At the GGA-PBE level, the (100) surface of InBi [P4/nmm] (12.4 Å film) shows a density of states within about 0.2 eV of the Fermi level of 0.569 states/eV per atom.
According to PBE+D3(BJ), a sheet of MoReS2Se2 [Cm] (1 layer) has a density of states within about 0.2 eV of the Fermi level of 0.484 states/eV per atom.
According to r²SCAN, a (11$\bar{2}$0)-oriented surface of Pb$_4$CdSTe$_4$ [R3m] (film thickness 8.8 Å) has an electron affinity of 3.7 eV.
At the HSE level, a 2D form of GeSSe [P3m1] (1 monolayer) shows a calculated band gap of 0.7 eV.
At the PET-OMat-S+D3(BJ) (machine-learned potential) level, K4AgAuBiSb [Cm] shows an energy of mixing from K4AgAuSb2 and K4AgAuBi2 in the C2/m structure of 1.246 meV/atom.
According to GGA-PBEsol, a (110)-oriented surface of rock-salt SrTe [Fm$\bar{3}$m] (film thickness 7.0 Å) has a surface energy of 0.7 J/m².
At the MACE-MPA-0 (machine-learned potential) level, a neutral Zr interstitial in Zr2RuC [P63/mmc] (32-atom cell, from the pure elements) (remark: doubtful: the cell's symmetry or starting geometry may have kept it from a lower structure) shows a defect formation energy of 2.5 eV.
According to GGA-PBEsol, the (0001) surface of A-type Lu2O3 [P-3m1] (17.3 Å film) has an ionization potential of 6.5 eV.
According to GGA-PBE, an Au$_{\mathrm{Ni}}$ center in NiCoSi$_4$ [R$\bar{3}$m] (1/4 substitution) has a density of states within about 0.4 eV of the Fermi level of 0.206 states/eV per atom.
According to GGA-PBEsol, a (11$\bar{2}$0)-oriented surface of CoNiAl [P3m1] (film thickness 5.2 Å) has a net moment of 0.5 μB per atom.
At the r²SCAN level, Rb$_2$TeBrCl$_5$ [I4mm] shows a mean electronic relative permittivity of 3.258 and a long-wavelength refractive index (mean over directions) of 1.805.
When Ga3P2Sb (alloy, F-43m) is measured, the band gap is 1.7 eV (film, spectroscopic ellipsometry). At the HSE level, Ga$_3$P$_2$Sb [P3m1] shows a calculated band gap of 0.6 eV.
At the MACE-MPA-0 (machine-learned potential) level, Ga$_3$Sc$_2$AlPN$_5$ [P3] shows a shear modulus (Hill average) of 48.71 GPa, a Young's modulus (Hill average) of 126.1 GPa, a highest zone-centre vibration of the computed cell of 558.5 cm⁻¹, an energy of mixing from Ga3Sc2AlN6 and Ga3Sc2AlP6 in the P31m structure of 10.96 meV/atom, a Poisson's ratio (Hill average) of 0.294 and a longitudinal speed of sound in a polycrystal of 6.192 km/s.
At the HSEsol level, a (110)-oriented surface of ordered Sc$_{0.8}$In$_{0.2}$N [C2/m] (film thickness 12.1 Å) shows a calculated band gap of 1.7 eV.
According to GGA-PBE, B2 NiAl has a density of states within about 0.2 eV of the Fermi level of 0.413 states/eV per atom and a mean Fermi velocity of 7.012 10⁵ m/s.
In experiments on Cd (phase not stated), the mean surface energy is 0.67 J/m² (573 K). According to PW91, a (0001)-oriented surface of hcp Cd (film thickness 10.6 Å) (remark: doubtful: it includes the strain energy of another functional's geometry) has a surface energy of 0.2 J/m².